{"compound": "Co3Tc", "space_group": "Pm-3m", "method": "DFT (PBE)", "volume [Å³/atom]": 11.3}
{"compound": "In4P3As", "space_group": "Cm", "method": "DFT (PBEsol)", "volume [Å³/atom]": 25.9}
{"compound": "Sn2SSe", "space_group": "P2_1/m", "method": "rev-vdW-DF2", "volume [Å³/atom]": 26.1}
{"compound": "RhPd2", "space_group": "C2/m", "method": "MACE-MPA-0 (machine-learned potential)", "volume [Å³/atom]": 15.0}
{"compound": "SnSiGe2", "space_group": "Pmm2", "method": "DFT-LDA", "volume [Å³/atom]": 23.8}
{"compound": "Ba2SnPbO6", "space_group": "Fm-3m", "method": "MACE-MPA-0 (machine-learned potential)", "volume [Å³/atom]": 15.5}
{"compound": "Li4SeS3", "space_group": "P3m1", "method": "DFT-LDA", "volume [Å³/atom]": 16.0}
{"compound": "Al4AsP3O16", "space_group": "I-4", "method": "MACE-MPA-0+D3(BJ) (machine-learned potential)", "volume [Å³/atom]": 15.6}
{"compound": "Ni3Pd5Ag2Cu2In4", "space_group": "Cm", "method": "SevenNet-0 (machine-learned potential)", "volume [Å³/atom]": 15.7}
{"compound": "Ge2SbBiS5", "space_group": "P3m1", "method": "rev-vdW-DF2", "volume [Å³/atom]": 22.9}
{"compound": "VC", "space_group": "Immm", "method": "DFT (PBE)", "volume [Å³/atom]": 9.0, "expt.": "VC (Fm-3m): volume = 9.14 Å³/atom (diffraction)"}
{"compound": "HfTaC2", "space_group": "P-4m2", "method": "DFT-LDA", "volume [Å³/atom]": 14.3}
{"compound": "Fe4Ni", "space_group": "I4/mmm", "method": "PET-OMat-S (machine-learned potential)", "volume [Å³/atom]": 11.6}
{"compound": "GeSi2O6", "space_group": "C2", "method": "SevenNet-0 (machine-learned potential)", "volume [Å³/atom]": 13.7}
{"compound": "ZnHfO3", "space_group": "R3c", "method": "DFT (PBEsol)", "volume [Å³/atom]": 11.5}
{"compound": "SiGe2N4", "space_group": "I-42d", "method": "DFT (PBE)", "volume [Å³/atom]": 11.0}
{"compound": "AlInBPAs2", "space_group": "C222_1", "method": "MACE-MPA-0+D3(BJ) (machine-learned potential)", "volume [Å³/atom]": 20.6}
{"compound": "Al2CS", "space_group": "R3m", "method": "DFT-LDA", "volume [Å³/atom]": 14.9}
{"compound": "PbSn2O3", "space_group": "Pmmn", "method": "rev-vdW-DF2", "volume [Å³/atom]": 18.8}
{"compound": "HfMoAs4", "space_group": "Cm", "method": "PET-OMAD-S (machine-learned potential)", "volume [Å³/atom]": 17.9}
{"compound": "TiHf2NbO8", "space_group": "Pmmm", "method": "MACE-MPA-0 (machine-learned potential)", "volume [Å³/atom]": 12.2}
{"compound": "SrGaGe", "space_group": "P-6m2", "method": "SevenNet-l3i5 (machine-learned potential)", "volume [Å³/atom]": 25.6}
{"compound": "Hf3Ti3Cr2N8", "space_group": "Immm", "method": "PET-OMat-S (machine-learned potential)", "volume [Å³/atom]": 10.4}
{"compound": "collapsed tetragonal CaFe2As2", "space_group": "I4/mmm", "method": "PET-OMat-S (machine-learned potential)", "volume [Å³/atom]": 16.6}